Simulation summary

Q: What does hybrid DFT (HSE06) give for monoclinic MnBi7GdGe7Te20 in Cm, no. 8?
A: The calculated VBM–CBM gap is 1.0 eV.

Q: What does r2SCAN+rVV10 give for the orthorhombic AgTl3I4 (0 1 0) surface in Pmmn, no. 59?
A: The specific surface energy is 0.3 J/m^2.

Q: What does r2SCAN+rVV10 give for rhombohedral PdLa6I8 in R-3, no. 148?
A: The ΔEf is -1.4 eV/atom.

Task: estimate the DFT (r2SCAN) result for monoclinic Al6Ag2AsP3S4 in Pm, no. 6.
Answer: shear modulus of elasticity 29 GPa and E 78 GPa

Task: estimate the r2SCAN+rVV10 result for monoclinic Hg2P2Se6 in C2/c, no. 15.
Answer: cell volume per atom 27 Å³ per atom

Task: estimate the DFT (r2SCAN) result for V_O⁰ in trigonal Ni7Sr14O27 in P3, no. 143 (O-rich).
Answer: energy of formation 1.5 eV

Task: estimate the DFT (r2SCAN) result for orthorhombic Au6PdMg in Fmmm, no. 69.
Answer: ΔEf -0.2 eV/atom

Q: What does DFT (r2SCAN) give for tetragonal Al4Rh5Mo31 in P4/mmm, no. 123?
A: The magnetic moment is 0.0 μB/atom.

Q: What does DFT (r2SCAN) give for rhombohedral VNi4O8 in R3m, no. 160?
A: The theoretical density is 5.12 g/cm3, the decomposition energy (negative if stable) is 179 meV per atom and the cohesive energy is 4.86 eV/atom.

Q: What does hybrid DFT (HSE06) give for triclinic La5CaSi12ON21 in P1, no. 1?
A: The cell volume per atom is 12 Å³ per atom.

Task: estimate the DFT (r2SCAN) result for hexagonal MoZr7B16 in P6/mmm, no. 191.
Answer: theoretical density 6.24 g/cm3, decomposition energy (negative if stable) 23 meV per atom, cohesive energy 6.98 eV/atom and DOS at the Fermi level 0.17 per eV per atom

Task: estimate the DFT (r2SCAN) result for monoclinic GaTm5Te4 in C2/m, no. 12.
Answer: theoretical density 8.60 g/cm3, decomposition energy (negative if stable) 3 meV per atom and DOS at the Fermi level 0.32 per eV per atom

Task: estimate the hybrid DFT (HSE06) result for monoclinic TiSc2O5 in C2/c, no. 15.
Answer: calculated direct band gap 4.81 eV

Task: estimate the B3LYP result for TlCu12Al11Te12S12 in P1.
Answer: calculated VBM–CBM gap 1.1 eV

Q: What does DFT (r2SCAN) give for the tetragonal MoB (1 1 4) surface in I41/amd, no. 141?
A: The work function φ is 4.5 eV.

Q: What does DFT (r2SCAN) give for AcFe3 in P21/m?
A: The cell volume per atom is 19 Å³ per atom.

Q: What does DFT (r2SCAN) give for hexagonal Sn3Zr5N in P63/mcm, no. 193?
A: The cell volume per atom is 20 Å³ per atom.

Task: estimate the r2SCAN+U result for orthorhombic VTlO3 in Pbcm, no. 57.
Answer: ΔEf -2.0 eV/atom

Q: What does DFT-PBEsol give for orthorhombic Ni3Zr4Ge in Pmm2, no. 25?
A: The shear modulus of elasticity is 41 GPa and the E is 113 GPa.

Q: What does r2SCAN+rVV10 give for the orthorhombic Zr2Se (3 1 0) surface in Pnnm, no. 58?
A: The specific surface energy is 1.6 J/m^2.

Task: estimate the DD-r2SCANH with spin-orbit coupling result for monoclinic AgLa2PO2 in C2/m, no. 12.
Answer: Eg^dir − Eg (DD-r2SCANH) 0.14 eV

Task: estimate the r2SCAN+D4 result for orthorhombic As2Se2S in Pnma, no. 62.
Answer: shear modulus of elasticity 8 GPa and E 23 GPa

Task: estimate the r2SCAN+rVV10 result for orthorhombic Bi2Se3 in Cmcm, no. 63.
Answer: magnetic moment 0.0 μB/atom

Task: estimate the r2SCAN+U result for rhombohedral CrLi2O4 in R-3, no. 148.
Answer: ΔEf -2.1 eV/atom
In experiments on it, the formation enthalpy is -1389 kJ/mol (298.15 K, National Bureau of Standards evaluation of thermochemical measurements).

Q: What does DFT (r2SCAN) give for monoclinic Cu3LaAs2 in C2/m, no. 12?
A: The theoretical density is 7.59 g/cm3, the cohesive energy is 4.16 eV/atom and the DOS at the Fermi level is 0.05 per eV per atom.

Task: estimate the r2SCAN+U result for tetragonal Fe3LaBa2O8 in P4/mmm, no. 123.
Answer: maximum local magnetic moment 3.88 Bohr magnetons, net magnetization 0.00 T and min(E_non-FM) − EFM -242 meV per magnetic atom

Task: estimate the DFT (r2SCAN) result for cubic NbSnBaKO6 in F-43m, no. 216.
Answer: magnetic moment 0.0 μB/atom

Task: estimate the r2SCAN+rVV10 result for monoclinic Ba2O3 in C2/m, no. 12.
Answer: magnetic moment 0.0 μB/atom

Task: estimate the DFT (r2SCAN) result for tetragonal GaAg5Si2O8 in P-4, no. 81.
Answer: ΔEf -1.5 eV/atom

Q: What does r2SCAN+rVV10 give for hexagonal Mg12Sc12KB42 in P6/mmm, no. 191?
A: The magnetic moment is 0.0 μB/atom.

Q: What does DFT (r2SCAN) give for hexagonal BiGa16Y7 in P6/mmm, no. 191?
A: The bulk modulus K is 78 GPa.

Q: What does r2SCAN+U give for a neutral O vacancy in NiPa2O6 in P321 (O-rich)?
A: The energy of formation is 5.8 eV.